Simulation summary

r2SCAN+rVV10+SOC run on MnSeTe, 2D sheet (remark: doubtful) finished: work function φ = 4.79 eV
PBEsol run on YOs2 (space group #227) finished: mean atomic volume = 17.6 A^3/atom
PET-OMat-S (machine-learned potential) run on Mn2Fe4SnSi (space group #123), 1 + 1 superlattice finished: Hill shear modulus = 83.90 GPa, VRH-averaged elastic modulus E = 216.0 GPa, Voigt-Reuss-Hill Poisson ratio ν_VRH = 0.287, longitudinal wave velocity of the polycrystalline aggregate = 5.847 km/s, transverse elastic wave velocity in the polycrystal = 3.195 km/s, Debye temperature Θ_D from the average sound velocity = 461.8 K
r2SCAN+D3(BJ) run on CdI2-type palladium ditelluride finished: mean atomic volume = 24.3 A^3/atom; vs observed: volume 23.90 Å³/atom (113 K, diffraction)
HSE06 run on AuIn2 (space group P63/mmc) finished: density of states within about 0.4 eV of the Fermi energy = 0.290 states/eV per atom
PBEsol run on Cr3Cu (space group #223) finished: mean atomic volume = 11.2 A^3/atom
PBEsol run on BaAgSb (space group #194) finished: heat of formation = -0.80 eV per atom
HSE06 run on Rb2MnBr2Cl2 (space group #35), 2 + 2 superlattice (remark: not the ground state) finished: highest spin magnetic moment among all atomic sites = 4.589 μB
PBEsol run on TaFe2Ni2Zn (space group #44), 1 + 1 superlattice finished: Debye temperature Θ_D from the average sound velocity = 402.2 K
PBEsol+DMFT run on cobalt distannide (space group #140) finished: long-time d-shell moment in the paramagnet (maximum over sites) = 0.163 μB, maximum instantaneous local moment of a d shell = 1.386 μB, mass enhancement factor = 1.343
PBEsol run on YAuO2 (space group P63/mmc) finished: mean atomic volume = 16.2 A^3/atom
AK13 run on delafossite AgScO2 (space group #166) finished: m_h* (harmonic average over directions) = 0.854 m₀
PET-OMat-S (machine-learned potential) run on Y4AlGaSn4 (space group Pmmm), 1 + 1 superlattice finished: heat of formation = -0.58 eV per atom
r2SCAN run on WBO4 (space group #82) finished: cell parameter along the c axis = 6.179 Å, density ρ = 4.553 g/cm^3, mean nearest-neighbor separation = 1.521 Å, average distance from W to its 4 nearest neighbors = 1.830 Å
MACE-MPA-0 (machine-learned potential) run on HfZrAl3 (space group Cc), 2 + 2 superlattice finished: Hill shear modulus = 66.37 GPa, VRH-averaged elastic modulus E = 168.2 GPa, largest normal-mode wavenumber at the simulation cell's Brillouin-zone center = 372.3 cm^-1, Voigt-Reuss-Hill Poisson ratio ν_VRH = 0.267, longitudinal wave velocity of the polycrystalline aggregate = 5.730 km/s, transverse elastic wave velocity in the polycrystal = 3.232 km/s
PBEsol run on NbAg (space group Cmme) finished: density of states within about 0.4 eV of the Fermi energy = 0.652 states/eV per atom